vdW-DF-cx predicts that CaAl2Si2O8 (space group P-3c1) (remark: doubtful: it includes the strain energy of another functional's geometry) has a formation energy of -3.03 eV per atom. Measurements on CaAl2Si2O8 (anorthite, P-1) find a formation enthalpy of -1009.2 kcal/mol (298 K).

PET-OMat-S (machine-learned potential) predicts that W6PtAl (space group Pm-3) has a formation energy of -0.04 eV per atom.

r2SCAN predicts that TaSbO5 (space group I4mm) (remark: doubtful: it includes the strain energy of another functional's geometry) has a formation energy of -2.08 eV per atom.

PBE predicts that ZnSiO3 (zinc metasilicate) (space group C2/m) has a formation energy of -2.03 eV per atom. As measured, ZnSiO3 (phase not stated) has a formation enthalpy of -1260 kJ/mol (298 K).

r2SCAN predicts that Bi2SiWO8 (space group Pm) (remark: doubtful: it includes the strain energy of another functional's geometry) has a formation energy of -1.94 eV per atom.

LDA predicts that ordered PtPdGe0.5Si0.5 (space group Pmmm) (remark: doubtful: it includes the strain energy of another functional's geometry) has a formation energy of -0.52 eV per atom.

PBE gives Y3MnB7 (space group Cmcm) a formation energy of -0.61 eV per atom.

MACE-MPA-0 (machine-learned potential) predicts that ordered In0.6Ga0.4 (space group C2/m) (remark: doubtful) has a formation energy of 0.02 eV per atom.

PBEsol gives cubic CdO2 (space group Pa-3) a formation energy of -0.60 eV per atom.

SevenNet-l3i5 (machine-learned potential) gives Cd2BeSSe2 (space group I-4m2) a formation energy of -0.65 eV per atom.

PBEsol gives InGaAlP3 (space group Imm2) a formation energy of -0.38 eV per atom.

PBE gives Na2GeWSe6 (space group R3) (remark: doubtful: it includes the strain energy of another functional's geometry) a formation energy of -0.42 eV per atom.

PET-OMAD-S (machine-learned potential) gives MoZrN2 (space group P-6m2) a formation energy of -1.12 eV per atom.

PBEsol predicts that CrPt2CoO4 (space group C2/m) (remark: doubtful) has a formation energy of -1.15 eV per atom.

optB88-vdW predicts that ordered MoS1.5Te0.5 (space group P3m1) (remark: doubtful: it includes the strain energy of another functional's geometry) has a formation energy of -0.79 eV per atom.

r2SCAN predicts that HfGeN2 (space group C2/m) has a formation energy of -0.94 eV per atom.

LDA gives AuBiP2O7 (space group C2) (remark: doubtful: it includes the strain energy of another functional's geometry) a formation energy of -1.83 eV per atom.

WC predicts that Au4GaPb (space group R3) (remark: doubtful: it includes the strain energy of another functional's geometry) has a formation energy of 0.01 eV per atom.

PBE+D3(BJ) gives ordered TiS0.5SeTe0.5 (space group P-3m1) a formation energy of -0.95 eV per atom.

PBE+U predicts that Cs3Mn2VO6 (space group P-1) has a formation energy of -1.96 eV per atom.

PBE gives Mn2BiCl (space group P-6m2) a formation energy of 0.16 eV per atom.

SevenNet-0 (machine-learned potential) gives nitratine (NaNO3) (space group R-3c) a formation energy of -1.00 eV per atom. Experiment gives it a formation enthalpy of -110.7 kcal/mol.

PBE+U gives Ni6OF11 (space group Amm2) a formation energy of -2.19 eV per atom.

LDA gives wurtzite gallium phosphide (remark: doubtful: it includes the strain energy of another functional's geometry) a formation energy of -0.40 eV per atom. In the lab, GaP (F-43m) shows a formation enthalpy of -103.2 kJ/mol, or -0.5348 eV/atom (298 K, tin solution calorimetry).

MACE-MPA-0 (machine-learned potential) predicts that TiSnSe4 (space group I-4m2) has a formation energy of -0.50 eV per atom.

SCAN gives BaSrZrNbO6 (space group F-43m) (remark: doubtful: it includes the strain energy of another functional's geometry) a formation energy of -3.34 eV per atom.

PBE gives MgZn5O6 (space group P3m1) a formation energy of -1.62 eV per atom.

PBE predicts that ordered In0.5Ga0.5Sb (space group Cm) has a formation energy of -0.11 eV per atom.

SCAN gives ordered Sc0.8Ga0.2N (space group R-3m) (remark: doubtful: it includes the strain energy of another functional's geometry) a formation energy of -1.80 eV per atom.

MACE-MPA-0 (machine-learned potential) gives GeCO4 (space group F-43m) a formation energy of -1.11 eV per atom.

MACE-MPA-0 (machine-learned potential) gives SnSeTe (space group P6_3mc) (remark: doubtful: it includes the strain energy of another functional's geometry) a formation energy of -0.09 eV per atom.

PBEsol predicts that SiPd (space group P6_3/mmc) has a formation energy of -0.46 eV per atom. Experiment gives SiPd (Pnma) a formation enthalpy of -54 kJ/mol.